Computed values

MgSn2Sb2 in R-3m | r²SCAN+rVV10 | mass density: 6.00 g/cm^3 | decomposition energy (negative if stable): 42 meV per atom | E_coh: 3.00 eV/atom | total density of states (TDOS) at E_F: 0.22 per eV per atom
orthorhombic W2Au3P5 in Pmn2_1 | r²SCAN+rVV10 | volume per atom: 15.8 A^3/atom
trigonal ZrTi2C3(10-12) surface in P-3m1 | r2SCAN meta-GGA | surface energy σ: 1.67 J/m2
monoclinic Bi2CrS4 in C2/m | r²SCAN+rVV10 | mass density: 6.63 g/cm^3 | decomposition energy (negative if stable): 44 meV per atom | E_coh: 3.63 eV/atom | total density of states (TDOS) at E_F: 0.08 per eV per atom
orthorhombic AlB2P3 in Imm2 | r2SCAN meta-GGA | volume per atom: 14.3 A^3/atom
Cu5MnO4 in C2/m | r²SCAN+U | volume per atom: 11.2 A^3/atom
t-Na3SbS4(1 1 0) surface | r2SCAN meta-GGA | surface energy σ: 0.27 J/m2
calcite CaCO3 in R-3c | r2SCAN meta-GGA | volume per atom: 12.3 A^3/atom [lab value: volume 12.22 Å³/atom (diffraction)]
trigonal Y2C in P-3m1 | r2SCAN meta-GGA | volume per atom: 23.5 A^3/atom [lab value: Y2C (R-3m): volume 22.71 Å³/atom (diffraction)]
trigonal Mg2Ta2O5 in P-3m1 | r2SCAN meta-GGA | volume per atom: 10.8 A^3/atom
tetragonal La2CoN2 in I4/mmm, double counting: fixed, bands: pbesol, kelvin: 600 | PBEsol+DMFT at 600 K with no U on the anions and a fixed double counting, paramagnetic | energy gap from paramagnetic DMFT: 0.0 eV | effective mass enhancement from dynamical mean-field theory: 3.26 | Sommerfeld coefficient γ per formula unit from DMFT: 34.8 mJ/(mol K²) | largest PM-state long-lived site magnetic moment along one axis calculated with DMFT: 1.07 μB | max. local √⟨m_z²⟩ (DMFT): 1.67 μB
triclinic Cs5KCd2O4(NO3)2 in P-1 | HSE06 hybrid DFT | calculated bandgap energy: 2.40 eV
hexagonal Al2N in P6_3/mmc | r2SCAN meta-GGA | volume per atom: 10.8 A^3/atom
monoclinic BiPO4 in C2/c | HSE06 hybrid DFT | calculated bandgap energy: 4.87 eV [lab value: BiPO4 (phase not stated): band gap 3.85 eV]
tetragonal Be2SiO4 in I-42d | r2SCAN meta-GGA | mass density: 3.22 g/cm^3 | decomposition energy (negative if stable): 75 meV per atom | E_coh: 6.31 eV/atom [lab value: Be2SiO4 (phenakite, R-3): density 3 g/cm³ (natural, approximate)]
tetragonal MgAg4 in I4/m | r²SCAN+rVV10 | mass density: 8.85 g/cm^3 | E_coh: 2.99 eV/atom | total density of states (TDOS) at E_F: 0.268 per eV per atom
orthorhombic GaHfF7 in Pca2_1 | r²SCAN+rVV10 | volume per atom: 11.9 A^3/atom
monoclinic Ni2P2O7 in C2/c | r²SCAN+U | largest site-resolved magnetic moment: 1.71 μB | volume magnetization μ_0M: 0.00 T | FM stabilisation energy against the most favourable competing order: -2 meV per magnetic atom
tetragonal Cr3N2(2 1 1) surface in I4/mmm | r²SCAN+rVV10 | work function: 4.00 eV
monoclinic K3CuSb2 in P2_1/c | r2SCAN meta-GGA | volume per atom: 35.9 A^3/atom
triclinic NiZrSe5 in P-1 | r²SCAN+rVV10 | heat of formation: -0.83 eV/atom
tetragonal ZrNb3Fe8 in I-42d | r²SCAN+DMFT at 600 K with a fixed double counting | share of the density of states projected onto magnetic ions at the poorer gap edge in dynamical mean-field theory (0 if there is no gap or a wide band sets it): 0.00 %
rhombohedral ordered CdSe0.2S0.8 in R3m | r²SCAN+rVV10 | magnetic moment per atom: 0.00 μB per atom
B20 CoGe | r2SCAN meta-GGA | heat of formation: -0.02 eV/atom
ZrTiMnFe3 in R3m | r2SCAN meta-GGA | largest site-resolved magnetic moment: 2.87 μB | volume magnetization μ_0M: 0.95 T | spin polarization ratio at the Fermi energy (absolute value): 0.00 %
orthorhombic Pt3InAs5 in Iba2 | r²SCAN+rVV10 | magnetic moment per atom: 0.00 μB per atom
Be6SiC4 in R3m | r2SCAN meta-GGA | calculated bandgap energy: 0.60 eV
orthorhombic Zr3O2 in Amm2 | r2SCAN meta-GGA | magnetic moment per atom: 0.00 μB per atom
orthorhombic LiMnSBr in Pmn2_1, bands: r2scan, kelvin: 600 | r²SCAN+DMFT on the frontier bands at 600 K | instantaneous m_loc along one axis (DMFT, frontier bands): 4.97 μB
tetragonal CuAl2O4 in I-42d, double counting: following, bands: r2scan, kelvin: 600 | r²SCAN+DMFT at 600 K, paramagnetic | DMFT band gap in the paramagnetic phase: 4.4 eV | largest PM-state long-lived site magnetic moment along one axis calculated with DMFT: 0.90 μB | max. local √⟨m_z²⟩ (DMFT): 0.97 μB
monoclinic ZnGeSiO5 in C2/c | r²SCAN+rVV10 | magnetic moment per atom: 0.00 μB per atom
orthorhombic GaTiSbO6 in Fdd2 | r²SCAN+rVV10 | calculated bandgap energy: 2.13 eV